| compound | space group | system | functional | remark | result | measured |
|---|---|---|---|---|---|---|
| MgZn2O3 | No. 119 | external pressure of 2 GPa | PBEsol | without LO-TO splitting | ω_max(Γ) 589 1/cm | - |
| Ni5Al3 | No. 65 | - | r2SCAN | - | maximum distance from Ni to its first-shell neighbors 2.949 Å | - |
| BaCaF2 | R-3m | - | HSE06 | - | theoretical E_g 0.00 eV | - |
| Ru2IrNi2Al5 | No. 99 | -1.5% uniaxial deformation along [100] | r2SCAN | - | density of electronic states g(E) within roughly 0.2 eV on either side of the Fermi level 0.386 states/eV per atom; energy relative to the unstrained structure 2.219 meV per atom; σ_uniaxial (tensile > 0) -3.716 GPa | - |
| Mg2Sc2MoWO8 | No. 12 | external pressure of 5 GPa | HSE06 | not the ground state; without LO-TO splitting | ω_max(Γ) 686 1/cm | - |
| In4Sn4BiSb3 | P-43m | - | r2SCAN+rVV10+SOC | - | formation energy 0.19 eV per atom | - |
| MoPt | No. 51 | +1% uniaxial deformation along [001] | LAK | - | density of electronic states g(E) within roughly 0.2 eV on either side of the Fermi level 0.573 states/eV per atom; ⟨v_F⟩ 4.515 10⁵ m/s; energy relative to the unstrained structure 1.801 meV per atom; σ_uniaxial (tensile > 0) 3.866 GPa | - |
| Zn3Al | No. 194 | - | HSE06 | - | density of electronic states g(E) within roughly 0.2 eV on either side of the Fermi level 0.286 states/eV per atom | - |
| BaPdP | No. 194 | - | PBEsol | without LO-TO splitting | ω_max(Γ) 284 1/cm | - |
| Heusler ZrRu2Sn | - | - | PBEsol | without LO-TO splitting | ω_max(Γ) 213 1/cm | - |
| In5GaAs2Sb4 | No. 156 | - | PBEsol | - | softest optical mode frequency at q = 0 (negative if unstable) 23.15 1/cm | - |
| BaVN3 | No. 63 | external pressure of 4 GPa | PBEsol | - | volume per atom 14.7 Å^3/atom | - |
| LiNbO3-type magnesium metasilicate | - | - | PBEsol | - | volume per atom 8.4 Å^3/atom | MgSiO3 (Pbca): volume 10.43 Å³/atom (diffraction) |
| Mg3AuZn2 | No. 123 | - | vdW-DF3-opt2 | doubtful: it includes the strain energy of another functional's geometry | formation energy -0.27 eV per atom | - |
| PtAl4Ga | No. 123 | - | r2SCAN+rVV10 | - | density of electronic states g(E) within roughly 0.2 eV on either side of the Fermi level 0.251 states/eV per atom | - |
| V3PdCu | No. 42 | - | HSE06 | - | theoretical E_g 0.00 eV | - |